We ran r²SCAN on CoIn4 (Ccce) (on the lattice of CoSn4) (remark: doubtful) and found that its computed energy gap is 0.00 eV. We ran r²SCAN on MgPbSe<sub>2</sub> (Pmn2<sub>1</sub>, no. 31) and found that its computed energy gap is 1.27 eV. When FeCo<sub>2</sub>Ga<sub>3</sub> (P4/mmm, no. 123) is calculated with GGA-PBEsol, the lowest optical-branch frequency at the BZ center (negative for an imaginary mode) is 127.5 cm⁻¹. We ran r2SCAN+D3(BJ) on Sr<sub>2</sub>OsO<sub>6</sub> (P-3, no. 147) and found that its average volume per atom is 12.5 A^3/atom. We ran r2SCAN+D3(BJ)-ATM on Ruddlesden-Popper strontium orthotitanate (I4/mmm, no. 139) (+3.6% shear strain between [110] and [001]) and found that its total (electronic + ionic) dielectric constant is 53.5. Experimentally, unstrained Sr2TiO4 (Ruddlesden-Popper n=1, I4/mmm) has a static permittivity of 37.4 (ceramic, 300 K, dielectric measurement). We ran HSEsol on BaCaAu<sub>4</sub>Si<sub>4</sub> (Cmmm, no. 65) and found that its computed energy gap is 0.00 eV. We ran PET-OMat-S+D3(BJ) (machine-learned potential) on BiSb<sub>3</sub>S<sub>4</sub>Se<sub>2</sub> (Cm, no. 8) and found that its shear modulus (VRH average) is 18.06 GPa, its polycrystalline Young's modulus (Hill) is 46.03 GPa, its frequency of the highest optical mode at Γ in the computed cell is 264.8 cm⁻¹ and its Poisson's ratio from the Hill-averaged bulk and shear moduli is 0.275. When Cs<sub>4</sub>RbAgO<sub>2</sub>Te (P4/mmm, no. 123) is calculated with GAM, the B<sub>0</sub> is 16 GPa. When FrAgF5 (C2/m) is calculated with HSE, the N(E) within ~0.2 eV of E<sub>F</sub> is 0.060 states/eV per atom. We ran r²SCAN on rhombohedral aluminium carbide (R-3m, no. 166) (+1.2% uniaxial strain along [11-20]) and found that its E(ε) − E(0) is 1.496 meV/atom and its σ (uniaxial, tension positive) is 3.529 GPa. When In<sub>2</sub>SnSe<sub>5</sub> (P1, no. 1) is calculated with HISS, the computed energy gap is 2.24 eV. When Mn2Co2HfZrSi4 (C222) is calculated with GGA-PBEsol, the average volume per atom is 13.5 A^3/atom. We ran r²SCAN on Sc<sub>2</sub>SnSe<sub>2</sub>S<sub>2</sub> (Cm, no. 8) and found that its hole eff. mass (directional harmonic avg.) is 0.521 m0, its frequency of the highest optical mode at Γ in the computed cell is 314.1 cm⁻¹ and its enthalpy of mixing ΔH<sub>mix</sub> from the C2/m end members Sc<sub>2</sub>SnSe<sub>4</sub> and Sc<sub>2</sub>SnS<sub>4</sub> is 0.375 meV/atom. When CoN (F-43m) (-4.5% uniaxial strain along [110]) is calculated with GGA-PBEsol (remark: without LO-TO splitting), the highest-frequency Γ mode without LO–TO splitting is 656 cm⁻¹. We ran r²SCAN on CsCuCdTe<sub>2</sub> (Cmme, no. 67) (remark: without LO-TO splitting) and found that its highest-frequency Γ mode without LO–TO splitting is 266 cm⁻¹. We ran SevenNet-0 (machine-learned potential) on SrAl2O4 (Ama2) and found that its lowest optical-branch frequency at the BZ center (negative for an imaginary mode) is 29.14 cm⁻¹.